Calculated properties

Q: What does r²SCAN+rVV10 give for Y<sub>3</sub>ScO<sub>6</sub> (R3)?
A: The V/N is 14 Å³ per atom.

Q: What does Boltzmann transport at a constant relaxation time (r²SCAN's bands fitted to HSE06's, with spin-orbit coupling) give for CdInAlTe<sub>4</sub> (I-4) (temperature: 900, bands: hse06, doping: 19)?
A: The CRTA Seebeck coefficient α at n<sub>h</sub> = 10¹⁹ cm⁻³ and T = 900 K is 436 μV K⁻¹, the conductivity effective mass m*<sub>c</sub> for 10¹⁹ cm⁻³ p-type doping at 900 K is 0.64 m₀, the complexity factor at 900 K under 10¹⁹ cm⁻³ hole doping is 1.9, the p-type PF_max (900 K, τ = 10 fs) is 36.0 μW/(cm K²), the maximum p-type power factor along the best axis at 900 K (τ = 10 fs) is 36.2 μW/(cm K²) and the ratio of the maximum p-type power factor along the best axis to the worst-axis power factor at the same carrier concentration and 900 K is 1.0.

Q: What does r²SCAN+rVV10 give for HgIn<sub>4</sub>Te<sub>3</sub> (I-42m)?
A: The magnetic moment per atom is 0.0 Bohr magnetons per atom.

Q: What does r2SCAN meta-GGA give for HgTl<sub>2</sub>O (R3m)?
A: The shear modulus is 9 GPa and the Young's modulus (Y) is 24 GPa.

Task: estimate the DFT (PBEsol) result for Ni<sub>2</sub>TaAl (Fm-3m).
Answer: ρ 10.42 g/cm^3, energy relative to the most stable decomposition products 17 meV per atom and DOS at E<sub>F</sub> 0.54 per eV per atom

Q: What does Meep, on r²SCAN give for ScMnSi (P-62m)?
A: The wire-grid polarisation extinction ratio for 248 nm light is 29.0 dB and the transmittance of the wire-grid polariser at a wavelength of 248 nm is 44 %.

Task: estimate the r²SCAN+rVV10 result for NaZn<sub>2</sub>InTe<sub>4</sub> (I-42m).
Answer: lattice contribution to the thermal conductivity at room temperature, maximized over direction (Boltzmann equation, r2SCAN functional) 1.82 W/mK

Q: What does DFT (PBEsol) give for La<sub>4</sub>Cu (I4/m)?
A: The V/N is 30 Å³ per atom.

Task: estimate the HSE06 hybrid DFT result for hexagonal calcium monoaluminate.
Answer: calculated minimum direct band gap 5.99 eV

Q: What does r²SCAN with the gap of HSE06, with independent particles give for Sr2TiO(AsO4)2 (P21/c)?
A: The highest principal refractive index n<sub>max</sub> (λ → ∞) is 1.88 and the Wemple–DiDomenico oscillator energy is 9.6 eV.

Task: estimate the r2SCAN meta-GGA result for Ag2SO3 (P21/c).
Answer: ρ 5.59 g/cm^3, energy relative to the most stable decomposition products 97 meV per atom and cohesive energy 3.66 eV atom⁻¹
In experiments on Ag2SO3 (P21/c), the density is 5.4 g/cm³.

Task: estimate the HSE06 hybrid DFT result for Cs<sub>2</sub>K<sub>2</sub>Cd<sub>3</sub>O<sub>5</sub> (P-1).
Answer: V/N 21 Å³ per atom

Task: estimate the r²SCAN+rVV10 result for a Sn<sub>3</sub>Se<sub>3</sub>S(10-1) slab (P2<sub>1</sub>/m).
Answer: specific surface energy 0.3 J m-2

Task: estimate the r2SCAN meta-GGA result for MoGeSi (P4/nmm).
Answer: shear modulus 141 GPa and Young's modulus (Y) 337 GPa

Task: estimate the phonons at Γ and the response to a field (r²SCAN+rVV10) result for K<sub>2</sub>SrMgSb<sub>2</sub> (Pmc2<sub>1</sub>).
Answer: AMSET input static dielectric constant ε<sub>0</sub> 12.8 and effective polar-optical-phonon (POP) energy 19 meV

Task: estimate the r2SCAN meta-GGA result for a Hf<sub>2</sub>ZrGeO<sub>8</sub>(001) slab (I-42m).
Answer: specific surface energy 1.4 J m-2

Q: What does r2SCAN meta-GGA give for Zr<sub>2</sub>AlSi (Amm2)?
A: The formation energy from the elements is -0.8 eV atom⁻¹.

Task: estimate the Boltzmann equation in r²SCAN, with Lu's mass set to 69.7 result for LuGaO<sub>3</sub> (P6<sub>3</sub>cm) (temperature: 300, mass of: Lu, mass: 69.7).
Answer: Tr(κ<sub>ph</sub>)/3 at room temperature from the phonon Boltzmann equation at the r2SCAN level, with one atomic species assigned a different mass 15.74 W/mK, r2SCAN Boltzmann-transport lattice thermal conductivity κ<sub>l</sub> along the best-conducting direction at room temperature after mass substitution on one element 19.16 W/mK, smallest principal component of the lattice thermal conductivity tensor at room temperature from the Boltzmann transport equation with r²SCAN and a modified mass for one element 14.04 W/mK, ratio of κ<sub>ph</sub> along the most conductive direction to that along the least conductive at room temperature with one element assigned a different mass (Boltzmann transport, r²SCAN meta-GGA) 1.36, direction-averaged κ<sub>L</sub> at room temperature without isotope scattering (r2SCAN phonon BTE, modified atomic mass for one element) 15.97 W/mK and r²SCAN BTE mode-averaged phonon linewidth normalized by frequency at room temperature with mass substitution on one element 1.87 %

Q: What does r²SCAN+U+rVV10 give for Sc<sub>2</sub>TiO<sub>5</sub> (Cmc2<sub>1</sub>)?
A: The shear modulus is 71 GPa and the Young's modulus (Y) is 188 GPa.

Task: estimate the an optimally tuned hybrid (PBE-based) result for Cu<sub>2</sub>S<sub>3</sub> (Fdd2).
Answer: tuned short-range Fock exchange fraction α 23.6 % and Wannier function spread (tuning orbital) 1.96 Å²

Q: What does DFT (PBEsol) give for B2 OsAl?
A: The bulk modulus is 253 GPa.

Task: estimate the HSEsol result for MgZn<sub>4</sub>Te<sub>5</sub> (I-4).
Answer: V/N 29 Å³ per atom

Q: What does HSE06, of the electrons alone, at long wavelengths give for Al2Te4O11 (Pc)?
A: The refractive index (RI) is 1.906 and the optical anisotropy Δn is 0.041.

Q: What does r2SCAN meta-GGA give for BaZnCl<sub>4</sub> (Pbcn)?
A: The V/N is 29 Å³ per atom.
Experiment gives BaZnCl4 (Pbcn) a volume of 28.37 Å³/atom (diffraction).